compound & space group & functional & remark & result & lab value \\
\hline
Ca5PtAg2 & Pbam & r2SCAN & - & V/N 29 Å^3/atom & - \\
NGO (NdGaO$_3$) & Pnma & r²SCAN shifted to the HSE06 gap & - & zero-frequency electronic refractive index 2.03; high-frequency dielectric constant 4.13; index of refraction at 589 nm 2.07; long-wavelength birefringence 0.033; optical birefringence at 589 nm 0.035; Abbe number 46 & electronic permittivity 4.3 (along a, 295 K, infrared generalized ellipsometry) \\
Cs3HfF7 & Cm & r2SCAN & - & V/N 21 Å^3/atom & - \\
koettigite (Zn$_3$(AsO$_4$)$_2$·8H$_2$O) & - & r²SCAN+rVV10 shifted to the HSE06 gap & - & direct absorption onset at α = 1 μm⁻¹ 6.10 eV; calculated onset–gap separation (E$_{onset}$ − E$_{gap}$) 0.68 eV; direct absorption onset at α = 10 μm⁻¹ 6.86 eV; α$_{dir}$(589 nm) 0.00 per μm; ideal PCE at 0.5 μm absorber thickness (direct transitions only) 0.0 % & - \\
Sc4IrPd3 & P4/mmm & r2SCAN & - & interband ε$_2$ at 3 eV 4.9; interband ε$_2$ at 5 eV 15 & - \\
InSe & Pmmn & r²SCAN+rVV10 & - & stiffness matrix element C$_{11}$ 77.5 GPa; stiffness matrix element C$_{12}$ 30.1 GPa; stiffness matrix element C$_{13}$ 25.0 GPa; stiffness matrix element C$_{22}$ 74.4 GPa; stiffness matrix element C$_{23}$ 34.4 GPa; stiffness matrix element C$_{33}$ 56.0 GPa & - \\
U$_2$PN$_2$ & P$\bar{3}$m1 & r2SCAN & - & mean Bader charge on uranium atoms 2.17 e; mean Bader charge on phosphorus atoms -1.33 e; mean Bader charge on nitrogen atoms -1.50 e & - \\
CrHfNbO6 & P42nm & r²SCAN+U & - & minimum Nb–O interatomic distance 1.97 angstrom; minimum Cr–O interatomic distance 1.99 angstrom; minimum Hf–O interatomic distance 2.05 angstrom & - \\
Sr$_2$Rh$_3$AuBi$_4$ & P$\bar{4}$m2 & r²SCAN+rVV10 & - & average Bader volume per Sr atom 20.1 Å^3; average Bader volume per Rh atom 23.8 Å^3; average Bader volume per Au atom 26.0 Å^3; average Bader volume per Bi atom 27.2 Å^3 & - \\
Bi$_5$O$_7$Br & Cmce & HSE06 & - & calculated minimum direct band gap 3.95 eV; calculated band gap with SOC 3.57 eV; calculated minimum vertical band gap in the presence of SOC 3.66 eV & - \\
TlNpMoO$_6$ & P$\bar{3}$1c & r2SCAN & - & magnetic moment 0.2 μB per atom & - \\
C$_{24}$H$_{30}$O$_{18}$P$_6$Tb$_2$ & P$\bar{1}$ & r²SCAN+rVV10 & - & stiffness matrix element C$_{45}$ 4.7 GPa; stiffness matrix element C$_{46}$ -1.1 GPa; stiffness matrix element C$_{56}$ 1.5 GPa & - \\
CaZnIn$_5$ & P4/mmm & r2SCAN & - & unscreened free-carrier plasma energy ħω_p 7.10 eV; lowest unscreened intraband plasma energy over electric-field directions 6.67 eV; energy of the lowest-lying plasmon 11.21 eV; plasmonic quality factor −ε$_1$/ε$_2$ at 633 nm 1.3; solar-weighted absorptance of an optically thick sample 21 %; visible transmittance T$_{vis}$ at a film thickness of 10 nm 22 % & - \\
Ba2Si5N8 & Pmn21 & HSE06 & - & calculated minimum direct band gap 4.13 eV; calculated band gap with SOC 4.14 eV & optical gap 3.98 eV (approximate), band gap 4.43 eV (orthorhombic, powder, diffuse reflection spectroscopy) \\
nickel(II) carbonate (NiCO$_3$) & R$\bar{3}$c & r²SCAN+U & - & average Bader volume per Ni atom 8.8 Å^3; average Bader volume per C atom 2.8 Å^3; average Bader volume per O atom 11.2 Å^3 & - \\
Lu$_5$Y$_{11}$O$_{24}$ & P1 & r2SCAN & - & mean Bader charge on lutetium atoms 2.18 e; mean Bader charge on yttrium atoms 2.21 e; mean Bader charge on oxygen atoms -1.47 e & - \\
V$_2$Se$_9$ & C2/c & r²SCAN+rVV10 & - & V/N 25 Å^3/atom & - \\
BaV(AsO$_4$)$_2$ & C2/m & r²SCAN+U & - & E$_f$ -2.1 eV per atom & - \\
RbCoF$_4$ & P$\bar{1}$ & r²SCAN+U & - & electron DOS effective mass 39 mₑ; conduction-band effective DOS at 300 K 6.1e+21 cm⁻³; energy distance to the next-lowest conduction band with the same spin orientation 0.01 eV; hole DOS effective mass 28 mₑ; VB effective density of states at 300 K 3.6e+21 cm⁻³; splitting between the top valence band and the next same-spin band 0.03 eV & - \\
C4H6S4 & P21/c & r²SCAN+rVV10 shifted to the HSE06 gap & - & calculated onset–gap separation (E$_{onset}$ − E$_{gap}$) 0.16 eV; direct absorption onset at α = 10 μm⁻¹ 2.21 eV; α$_{dir}$(589 nm) 4.1 per μm; ideal PCE at 0.5 μm absorber thickness (direct transitions only) 20.8 % & - \\
KSr$_2$ScCl$_8$ & P2/m & r²SCAN+rVV10 shifted to the HSE06 gap & - & n at 589 nm along the indicatrix axis 27° from the crystallographic c axis 1.67; refractive index at 589 nm for light polarized at 27° to a 1.69; refractive index at 589 nm for light polarized along b 1.70 & - \\
C$_{11}$H$_9$ClCuN$_9$ & P2$_1$/m & HSE06 & - & calculated minimum direct band gap 0.42 eV & - \\
MgCu$_6$Ge$_2$ & P4/mmm & HSE06 & - & calculated band gap 0.0 eV & - \\
Ba5Pd2 & C2/c & r2SCAN & elastically unstable & mass per unit volume 4.97 g/cm3 & - \\